Computed values

We ran PBEsol on NbSi5C6 [P3m1] and found that its density is 3.865 g/cm³, its mean distance to the nearest neighbour is 1.907 Å, its lattice constant a is 3.112 Å, its lattice constant c is 15.65 Å and its mean distance from the Nb site to its 4 nearest neighbours is 2.064 Å. When WMo3S8 [Pmm2] is calculated with rev-vdW-DF2, the density is 5.635 g/cm³, the mean distance to the nearest neighbour is 2.410 Å, the lattice constant a is 3.168 Å, the lattice constant b is 12.34 Å, the lattice constant c is 5.488 Å and the mean distance from the S site to its 3 nearest neighbours is 2.411 Å. We ran PBEsol on B2 NiZn and found that its density is 8.941 g/cm³, its mean distance to the nearest neighbour is 2.464 Å, its lattice constant a is 2.846 Å and its mean distance from the Ni site to its 8 nearest neighbours is 2.464 Å. Experiment gives it a = 2.91 Å (CsCl type). When KAuRe2O8 [I-4] is calculated with PBEsol, the density is 6.819 g/cm³, the mean distance to the nearest neighbour is 1.880 Å, the lattice constant a is 5.542 Å, the lattice constant c is 11.68 Å and the mean distance from the K site to its 4 nearest neighbours is 2.627 Å. When LiInBr4 [P3m1] is calculated with PBE+D3(BJ), the density is 4.799 g/cm³, the mean distance to the nearest neighbour is 2.762 Å, the lattice constant a is 4.014 Å, the lattice constant c is 10.94 Å and the mean distance from the Li site to its 6 nearest neighbours is 2.719 Å. We ran r²SCAN on TiTaRuCu [P4mm] and found that its density is 11.02 g/cm³, its mean distance to the nearest neighbour is 2.646 Å, its lattice constant a is 3.064 Å, its lattice constant c is 6.315 Å and its mean distance from the Cu site to its 14 nearest neighbours is 2.856 Å. We ran PBEsol on GeMoCSn [Pmm2] and found that its density is 6.610 g/cm³, its mean distance to the nearest neighbour is 2.160 Å, its lattice constant a is 3.474 Å, its lattice constant b is 3.585 Å, its lattice constant c is 6.037 Å and its mean distance from the Mo site to its 2 nearest neighbours is 1.980 Å. We ran PBE on AuCd4 [Ccce] and found that its density is 9.056 g/cm³, its mean distance to the nearest neighbour is 2.846 Å, its lattice constant a is 5.936 Å, its lattice constant b is 12.75 Å, its lattice constant c is 6.268 Å and its mean distance from the Cd site to its 4 nearest neighbours is 2.936 Å. When cubic perovskite BaFeO3 ((001)-plane biaxial strain: -1%) is calculated with PBEsol, the density is 6.879 g/cm³, the mean distance to the nearest neighbour is 2.093 Å, the shortest distance from Fe to its first shell of neighbours is 1.926 Å, the longest distance from Fe to its first shell of neighbours is 1.962 Å and the strain normal to the (001) plane is 0.858 %. Measurements on unstrained BaFeO3 (perovskite type) find a density of 6.303 g/cm³ (X-ray cell volume). When Li8ZrO6 [R-3] is calculated with PBEsol, the density is 3.040 g/cm³, the mean distance to the nearest neighbour is 1.929 Å, the lattice constant a is 5.458 Å, the lattice constant c is 15.42 Å and the mean distance from the Zr site to its 6 nearest neighbours is 2.114 Å. Measurements on Li8ZrO6 (R-3) find a density of 2.99 g/cm³. When TaVMo2P4 [Pmm2] is calculated with r²SCAN, the density is 7.841 g/cm³, the mean distance to the nearest neighbour is 2.443 Å, the lattice constant a is 3.199 Å, the lattice constant b is 3.236 Å, the lattice constant c is 11.20 Å and the mean distance from the V site to its 6 nearest neighbours is 2.416 Å. We ran PBE on antifluorite Li2S [Fm-3m] and found that its density is 1.639 g/cm³, its mean distance to the nearest neighbour is 2.473 Å, its lattice constant a is 5.710 Å and its mean distance from the S site to its 8 nearest neighbours is 2.473 Å. When Li2S (Fm-3m) is measured, the density is 1.66 g/cm³ and a = 5.708 Å (antifluorite). We ran PBEsol on vanadium(IV) oxide [Imma] (AFM, alternating (100) planes) and found that its density is 2.947 g/cm³ and its mean distance to the nearest neighbour is 1.791 Å. As measured, VO2 (P21/c) has a density of 4.68 g/cm³. When ScAuP [P-62m] is calculated with PBEsol, the density is 8.994 g/cm³, the lattice constant a is 6.699 Å, the lattice constant c is 3.889 Å and the mean distance from the Au site to its 12 nearest neighbours is 2.890 Å. We ran PBE on IrCo2Ni [R-3m] (remark: not the ground state) and found that its density is 12.57 g/cm³, its mean distance to the nearest neighbour is 2.521 Å, its lattice constant a is 2.610 Å, its lattice constant c is 24.79 Å and its mean distance from the Ir site to its 12 nearest neighbours is 2.616 Å. We ran PBEsol on PdIn [Pm-3m] (uniaxial [110] strain of -1%) and found that its density is 10.79 g/cm³, its mean distance to the nearest neighbour is 2.798 Å, its shortest distance from In to its first shell of neighbours is 2.798 Å, its longest distance from In to its first shell of neighbours is 2.816 Å and its mean transverse strain is 0.376 %. We ran PBE on Ca3CdF8 [Cmmm] and found that its density is 3.828 g/cm³, its mean distance to the nearest neighbour is 2.382 Å, its lattice constant a is 7.792 Å, its lattice constant b is 11.01 Å, its lattice constant c is 3.889 Å and its mean distance from the Cd site to its 8 nearest neighbours is 2.381 Å. We ran r²SCAN on molybdenum mononitride [P63/mmc] and found that its density is 9.104 g/cm³, its mean distance to the nearest neighbour is 2.159 Å, its lattice constant a is 2.849 Å, its lattice constant c is 11.41 Å and its shortest distance from Mo to another atom is 2.140 Å. Experiment gives MoN (phase not stated) a density of 9180 kg/m³. When corundum-type dititanium trioxide [R-3c] is calculated with PBEsol, the density is 4.702 g/cm³, the mean distance to the nearest neighbour is 1.997 Å, the lattice constant a is 5.036 Å, the lattice constant c is 13.87 Å and the mean distance from the Ti site to its 6 nearest neighbours is 2.025 Å. Experimentally, it has a density of 4486 kg/m³ (corundum type) and a = 5.149, c = 13.642 Å (corundum, 298 K). When RuRhAg2 [P4/mmm] is calculated with PBEsol, the density is 11.46 g/cm³, the mean distance to the nearest neighbour is 2.686 Å, the lattice constant a is 4.758 Å, the lattice constant c is 2.686 Å and the mean distance from the Ag site to its 8 nearest neighbours is 2.720 Å. When rock-salt CsCl [Fm-3m] is calculated with PBEsol, the density is 3.374 g/cm³, the mean distance to the nearest neighbour is 3.460 Å, the lattice constant a is 6.920 Å and the mean distance from the Cs site to its 6 nearest neighbours is 3.460 Å. In the lab, it shows a density of 3.23 g/cm³ (halite type, high-temperature phase) and a = 7.02 Å (halite type, high-temperature phase). We ran PBE on h-scandium(III) nitride [P63/mmc] and found that its density is 3.604 g/cm³, its mean distance to the nearest neighbour is 2.154 Å, its lattice constant a is 3.731 Å, its lattice constant c is 4.506 Å and its mean distance from the Sc site to its 4 nearest neighbours is 2.179 Å. Experimentally, ScN (Fm-3m) has a density of 4.2 g/cm³. We ran PBEsol on Cd6S5Se [P-3m1] and found that its density is 6.269 g/cm³, its mean distance to the nearest neighbour is 2.712 Å, its lattice constant a is 3.846 Å, its lattice constant c is 18.89 Å and its mean distance from the Cd site to its 6 nearest neighbours is 2.722 Å. When rutile niobium(IV) oxide is calculated with PBEsol, the density is 5.968 g/cm³, the mean distance to the nearest neighbour is 2.008 Å, the lattice constant a is 4.911 Å, the lattice constant c is 2.882 Å and the mean distance from the Nb site to its 6 nearest neighbours is 2.039 Å. In the lab, it shows a density of 5.9 g/cm³ (rutile type) and a = 4.846, c = 3.031 Å (rutile, high-temperature form). When AsNbO4 [Cmmm] is calculated with PBEsol, the density is 5.408 g/cm³, the mean distance to the nearest neighbour is 1.999 Å, the lattice constant a is 6.708 Å, the lattice constant b is 6.846 Å, the lattice constant c is 3.100 Å and the mean distance from the As site to its 6 nearest neighbours is 2.101 Å. When Pb2BiTaO6 [Amm2] is calculated with PBEsol, the density is 8.982 g/cm³, the mean distance to the nearest neighbour is 2.068 Å, the lattice constant a is 8.066 Å, the lattice constant b is 6.326 Å, the lattice constant c is 6.523 Å and the mean distance from the Bi site to its 6 nearest neighbours is 2.318 Å. We ran PBE on LaFePtGe2 [I-4m2] and found that its density is 9.319 g/cm³, its mean distance to the nearest neighbour is 2.657 Å, its lattice constant a is 4.319 Å, its lattice constant c is 10.22 Å and its mean distance from the Ge site to its 5 nearest neighbours is 2.518 Å. We ran PBEsol on HgBa2CoO4 [P4/mmm] and found that its density is 7.137 g/cm³, its mean distance to the nearest neighbour is 2.144 Å, its lattice constant a is 3.753 Å, its lattice constant c is 9.878 Å and its mean distance from the Co site to its 4 nearest neighbours is 1.877 Å. When Sc5Ga2N7 [C2/m] is calculated with PBEsol, the density is 5.100 g/cm³, the mean distance to the nearest neighbour is 2.180 Å, the lattice constant a is 10.29 Å, the lattice constant b is 3.120 Å, the lattice constant c is 9.443 Å and the β of the conventional cell is 96.67 °. We ran PBEsol on rock-salt SnS [Fm-3m] and found that its density is 5.283 g/cm³, its mean distance to the nearest neighbour is 2.872 Å, its lattice constant a is 5.744 Å and its mean distance from the Sn site to its 6 nearest neighbours is 2.872 Å. Experiment gives it a = 5.8 Å (diffraction). Experiment gives SnS (Pnma) a density of 5.08 g/cm³ (288 to 298 K). We ran LDA on ordered NaCl0.5I0.5 [R-3m] and found that its density is 3.403 g/cm³, its mean distance to the nearest neighbour is 2.882 Å, its lattice constant a is 4.163 Å, its lattice constant c is 20.32 Å and its mean distance from the Na site to its 6 nearest neighbours is 2.946 Å. When Sr2TiN2Br2 [I4/mmm] is calculated with PBEsol, the density is 4.984 g/cm³, the mean distance to the nearest neighbour is 2.428 Å, the lattice constant a is 4.106 Å, the lattice constant c is 16.24 Å and the mean distance from the Br site to its first shell of neighbours is 2.813 Å.